Computed values

As measured, SnO (P4/nmm) has a smallest direct gap of 2.27 eV. When SnO (Cmc2_1, No. 36) is calculated with LDA, the calculated smallest direct gap is 1.596 eV.
We ran PET-OMat-S+D3(BJ) (machine-learned potential) on Rb2AgInCl6 double perovskite (Fm-3m, No. 225) ((001) biaxial strain, ε = -1%) and found that its energy relative to the unstrained cell is 1.000 meV/atom and its mean in-plane stress, positive in tension is -0.593 GPa.
We ran PBEsol on ordered Ba0.5Sr0.5ZrO3 (P4/mmm, No. 123) ((001) biaxial strain, ε = +2.4%) and found that its mean in-plane stress, positive in tension is 7.867 GPa.
Measurements on Pd2Si (P-62m) find a volume of 13.94 Å³/atom (diffraction). We ran PBE on Pd2Si (Fm-3m) and found that its volume is 15.7 Å³ per atom.
When Ta4VCN4 (Cm, No. 8) (uniaxial strain ε = +3% along [001]) is calculated with r²SCAN, the volume is 10.7 Å³ per atom.
We ran PBEsol on Ca2Zr2Se3Te3 (Amm2) and found that its volume is 30.0 Å³ per atom.
We ran PET-OMat-S (machine-learned potential) on CoPtNi6Si8 (Pm, No. 6) (under 10 GPa pressure) and found that its volume is 11.9 Å³ per atom.
We ran PET-OMat-S (machine-learned potential) on Co2Ag2In3Al3 (Pm) and found that its lowest optical phonon at the zone centre (negative if imaginary) is 50.89 cm⁻¹.